DFT results

1. TiZrS4 [P-3m1], +1.2% biaxial strain in the (0001) plane: r²SCAN+D3(BJ) ΔE vs. the undeformed cell 2.970 meV/atom, half-trace of the in-plane stress tensor (compression negative) 1.989 GPa
2. AgAsCa [P6̄2m, #189], +1.6% equibiaxial strain in (0001): DFT-r2SCAN volume per atom 21.9 A^3/atom; vs lab value: unstrained AgAsCa (P-62m): volume 21.32 Å³/atom (diffraction)
3. Al₂Ru [I4/mmm, #139], -1% equibiaxial strain in (001): DFT-PBEsol volume per atom 13.6 A^3/atom
4. LaNaOS [P4/nmm, #129]: DFT (LDA) directionally averaged hole effective mass (harmonic mean) 0.743 m_e